{"formula": "triclinic Sn(PO4)(OH)", "sg": "P-1", "xc": "HSE", "volume [Å³/atom]": 12}
{"formula": "tetragonal Ca14CdZnO16 (calcium cadmium zinc oxide)", "sg": "P4/mmm", "xc": "HSE", "volume [Å³/atom]": 13}
{"formula": "In4Se3S2", "sg": "P3m1", "xc": "r2SCAN+rVV10", "volume [Å³/atom]": 27}
{"formula": "orthorhombic Gd3AlO6 (gadolinium aluminum oxide)", "sg": "Cmc2_1", "xc": "r2SCAN+rVV10", "volume [Å³/atom]": 14}
{"formula": "hexagonal U-Ir-Al compound UIrAl", "sg": "P-62m", "xc": "r²SCAN", "volume [Å³/atom]": 19}
{"formula": "trigonal SrMg2Sb2 (strontium magnesium antimonide)", "sg": "P-3m1", "xc": "r²SCAN", "volume [Å³/atom]": 30, "observed": "volume 29.96 Å³/atom (diffraction)"}
{"formula": "La4ZrN4", "sg": "P-3m1", "case": "no spin", "xc": "r²SCAN", "volume [Å³/atom]": 19}
{"formula": "tetragonal Li-Ag-Au compound Li4Ag4Au", "sg": "I4/mmm", "xc": "r²SCAN", "volume [Å³/atom]": 16}
{"formula": "orthorhombic ScGeTe4", "sg": "Cmc2_1", "xc": "r2SCAN+rVV10", "volume [Å³/atom]": 30}
{"formula": "Pt2BiSb", "sg": "P-6m2", "xc": "r²SCAN", "volume [Å³/atom]": 22}
{"formula": "monoclinic Ba2SiTe4", "sg": "P2_1/m", "xc": "HSE06+D3", "volume [Å³/atom]": 35}
{"formula": "tetragonal Mg4Hf12N15H", "sg": "I4/mmm", "case": "NM calculation", "xc": "r²SCAN", "volume [Å³/atom]": 11}